{"formula": "CSi7", "sg": "P-43m", "xc": "DFT (PBEsol)", "volume [Å³ per atom]": 17.2}
{"formula": "HgMn4Pb", "sg": "P-6m2", "case": "(10-10) biaxial strain, ε = -1.2%", "xc": "DFT (PBEsol)", "volume [Å³ per atom]": 16.0}
{"formula": "Cu6IrRh", "sg": "P-6m2", "xc": "PET-OMAD-S (machine-learned potential)", "volume [Å³ per atom]": 12.0}
{"formula": "N2NbTi", "sg": "P2/m", "case": "(001) biaxial strain, ε = +1.6%", "xc": "PET-OMat-S (machine-learned potential)", "volume [Å³ per atom]": 10.5}
{"formula": "O4SiTi", "sg": "Cmmm", "case": "uniaxial strain ∥ [100]: +0.8%", "xc": "rigid-ion Morse (force field)", "volume [Å³ per atom]": 9.4}
{"formula": "AgGaSSe", "sg": "P-6m2", "xc": "PBE+D3(BJ)", "volume [Å³ per atom]": 23.6}
{"formula": "AlCoRh", "sg": "P3m1", "xc": "DFT (PBEsol)", "volume [Å³ per atom]": 12.6}
{"formula": "Al6Co2CuNiPt2", "sg": "Pmm2", "xc": "MACE-MPA-0 (machine-learned potential)", "volume [Å³ per atom]": 13.0}
{"formula": "AgCoTe4", "sg": "P21/c", "xc": "PET-OMat-S (machine-learned potential)", "volume [Å³ per atom]": 24.7}
{"formula": "CrGe2Si2W", "sg": "Amm2", "xc": "MACE-MPA-0 (machine-learned potential)", "volume [Å³ per atom]": 13.9}
{"formula": "Li2TaNbO6", "sg": "R3", "case": "at 6 GPa", "xc": "DFT (PBE)", "volume [Å³ per atom]": 10.4}
{"formula": "C6Yb", "sg": "P63/mmc", "case": "(0001) biaxial strain, ε = -1.5%", "xc": "PBE+D4", "volume [Å³ per atom]": 9.8}
{"formula": "Ge2NbSi2Ti3", "sg": "Pmmm", "case": "under an applied pressure of 8 GPa", "xc": "r2SCAN+rVV10", "volume [Å³ per atom]": 14.7}
{"formula": "BiCuI6K2", "sg": "Fm-3m", "xc": "DFT (PBE)", "volume [Å³ per atom]": 41.9}
{"formula": "Ba4Bi3", "sg": "I-43d", "case": "(111) biaxial strain, ε = +1.5%", "experiment": "unstrained Ba4Bi3 (I-43d): volume = 41.94 Å³/atom (diffraction)", "xc": "DFT (PBEsol)", "volume [Å³ per atom]": 41.8}
{"formula": "N2OSiTi", "sg": "Cc", "xc": "SevenNet-0+D3(BJ) (machine-learned potential)", "volume [Å³ per atom]": 14.2}
{"formula": "NbTi3O8", "sg": "Cm", "xc": "r2SCAN meta-GGA", "volume [Å³ per atom]": 12.4}
{"formula": "CuIn", "sg": "P4/mmm", "xc": "DFT (PBE)", "volume [Å³ per atom]": 17.8}
{"formula": "O2Si", "sg": "P213", "experiment": "volume = 15.29 Å³/atom (diffraction)", "xc": "MACE-MPA-0 (machine-learned potential)", "volume [Å³ per atom]": 15.9}
{"formula": "Lu12MnFe2Pb2", "sg": "I4/mmm", "xc": "DFT (PBE)", "volume [Å³ per atom]": 25.1}
{"formula": "N2TaW", "sg": "Cm", "xc": "MACE-MPA-0 (machine-learned potential)", "volume [Å³ per atom]": 12.0}
{"formula": "Mo3ReS4Se4", "sg": "Pm", "case": "(001) biaxial strain, ε = -2.4%", "xc": "r2SCAN+D3(BJ)", "volume [Å³ per atom]": 18.4}
{"formula": "Cd4S2SeTe", "sg": "Pm", "case": "at 0.5 GPa", "xc": "DFT (PBEsol)", "volume [Å³ per atom]": 27.6}
{"formula": "STe3Zn4", "sg": "Pmm2", "xc": "SevenNet-l3i5 (machine-learned potential)", "volume [Å³ per atom]": 27.1}